Computed values

At the AM05 level, In6PSb3As2 (C2) (remark: doubtful: it includes the strain energy of another functional's geometry) shows a formation energy of -0.1 eV/atom. According to r2SCAN meta-GGA, Cs2Pb2STe2 (C2/m) has a mean electronic relative permittivity of 6.048 and a long-wavelength refractive index (mean over directions) of 2.459. At the rVV10 level, AuAlSSe (Pm) (on the lattice of InAlSSe) (remark: doubtful: a control may not isolate what it is meant to, or may not be quite as described; without LO-TO splitting) shows a highest zone-center phonon frequency of 392 cm-1. At the r2SCAN meta-GGA level, Ga2Si2S3O3 (P1) shows a mean electron effective mass of 0.64 m_e. According to HSE06+D3, Ga2TeSe (P-6m2) (-2.4% uniaxial strain along [11-20]) (remark: doubtful: the cell may not be fully relaxed; without LO-TO splitting) has a highest zone-center phonon frequency of 302 cm-1. At the MACE-MPA-0 (machine-learned potential) level, ScGaCO (R-3m) shows a volume of 12 Å³/atom. According to PET-OMat-S (machine-learned potential), Ba2SrSiCl2 (Immm) has a volume of 36 Å³/atom. At the HSE06 hybrid DFT level, Lu2Si2O7 (C2/m) shows a volume of 13 Å³/atom. In the lab, it shows a volume of 12.51 Å³/atom (293 K, diffraction). According to PET-OMat-S (machine-learned potential), La2TiO5 (Cmcm) has a lowest optical phonon at the zone centre (negative if imaginary) of -258.4 cm⁻¹. According to HSE06 hybrid DFT, Be2ZnCdSe4 (Pc) has a calculated band gap of 3.2 eV. According to r2SCAN meta-GGA, AgRbK2OI2 (I4mm) (remark: doubtful) has a hole mass (harmonic mean over directions) of 2.907 m_e. At the DFT-LDA level, CoC2N2S2 (C2/m) (at 2 GPa) shows a largest spin moment on one atom of 0.562 μB. Experimentally, CoC2N2S2 (C2/m) at ambient pressure has an ordered moment of 3.018 μB (for Co, 1.5 K, powder neutron diffraction). At the DFT (PBEsol) level, Sc4TiNbIn6 (I4/mmm) (remark: without LO-TO splitting) shows a highest zone-center phonon frequency of 255 cm-1. According to DFT-LDA, W2ReS5Te (Cm) has a formation energy of -0.7 eV/atom. According to HSE03, Ag2GeS3 (Cc) (+0.5% biaxial strain in the (010) plane) has a calculated band gap of 1.4 eV. In the lab, unstrained Ag2GeS3 (Cmc21) shows a band gap of 1.98 eV (optical absorption edge). According to r2SCAN meta-GGA, In4NAs2Bi (R3m) (on the lattice of In4NAs2Sb) has a density of states within about 0.2 eV of the Fermi level of 0.133 states/eV per atom.